DFT results

According to r2SCAN, SnGe3SSe3 (I4mm) has an a-axis lattice constant of 5.709 Å, a unit cell dimension c of 11.56 Å, a density of 5.339 g/cm³ and an average nearest-neighbor distance of 2.577 Å. According to MACE-MPA-0 (machine-learned potential), RuCaO$_{4}$ (I4$_{1}$/amd) (biaxially strained by -1% in the (001) plane) has a cell volume per atom of 15.1 Å³ per atom. According to PET-OMat-S (machine-learned potential), PtNi8 (I4/mmm) has a formation energy of -0.03 eV atom⁻¹. According to PBEsol+D3(BJ), C14H30Cl2N4O8 (P1) (at 1 GPa) has a calculated E$_{gap}$ of 4.78 eV. At the PET-MAD-S 1.6 (machine-learned potential) level, W$_{4}$TiTa (C2/m) (+0.8% strain applied along the [010] axis) shows a cell volume per atom of 16.4 Å³ per atom. According to r2SCAN, Ga$_{2}$STe$_{2}$ (Imm2) has a m$_{e}$* of 0.31 m_e. According to vdW-DF-cx, Sn$_{3}$Se$_{5}$Te (R3) has a calculated lowest direct bandgap of 0.554 eV. At the HISS level, YRu2Cd3 (P6/mmm) shows a calculated E$_{gap}$ of 0.00 eV. At the DD-RSH-CAM level, C$_{6}$H$_{8}$Br$_{4}$Hg$_{2}$N$_{2}$ (P-1) shows a calculated lowest direct bandgap of 5.529 eV. According to LDA, Al$_{2}$Zn$_{4}$Y$_{3}$ (C2/m) (remark: doubtful: it includes the strain energy of another functional's geometry) has a formation energy of -0.45 eV atom⁻¹. According to LDA (VWN), Mo$_{3}$TiS$_{6}$Te$_{2}$ (P3m1) has a density of states N(E) averaged over approximately E$_{F}$ ± 0.4 eV of 0.227 states/eV per atom. At the PBEsol+D3 level, InZnCsCl$_{6}$ (P312) shows a m$_{e}$* of 0.82 m_e. According to PET-MAD-S 1.6 (machine-learned potential), B3 zinc oxide has a cell volume per atom of 11.8 Å³ per atom. Measurements on ZnO (P63mc) find a volume of 11.90 Å³/atom (298 K, diffraction). At the HSE03 level, RuCo2NiAl4 (P4/mmm) (-2.4% biaxial strain in the (100) plane) shows a magnetization M of 0.20 μB/atom. At the PBEsol level, Zn$_{6}$AuRuSr$_{2}$ (C2/m) shows a lowest zone-centre optic mode frequency (negative when imaginary) of 29.65 1/cm. According to HSE06, TiCu$_{2}$BaS$_{4}$ (I222) (at 4.5 GPa) has a largest S–ligand distance in the first coordination shell of 2.245 Å and a volume change of -10.31 %. At the optPBE-vdW level, CaCoIn2 (Cmcm) shows a formation energy of -0.21 eV atom⁻¹. According to r2SCAN, SnTi$_{2}$HfS$_{8}$ (P3m1) (remark: doubtful: it includes the strain energy of another functional's geometry) has a formation energy of -1.32 eV atom⁻¹. At the PBEsol level, Ga$_{2}$CuSbS$_{2}$ (I-4m2) shows a formation energy of -0.33 eV atom⁻¹. At the PBEsol level, ScZr2Ag3Al3 (Amm2) shows a calculated E$_{gap}$ of 0.00 eV. At the r2SCAN level, SnInCuCo$_{3}$ (P3m1) shows a formation energy of 0.25 eV atom⁻¹. At the BEEF-vdW level, SnTi$_{2}$S$_{3}$Se$_{3}$ (P3m1) (-1.5% strain applied along the [1-100] axis) shows a density of states N(E) averaged over approximately E$_{F}$ ± 0.2 eV of 0.197 states/eV per atom, an energy difference ΔE with respect to the unstrained lattice of 1.786 meV atom⁻¹ and a uniaxial stress σ (positive in tension) of -1.496 GPa. According to PBEsol, AuNiCr$_{2}$ (P4/mmm) (+1.2% strain applied along the [110] axis) has a cell volume per atom of 12.9 Å³ per atom. According to LDA, diiron silicide (P-3m1) has a magnetization M of 0.64 μB/atom.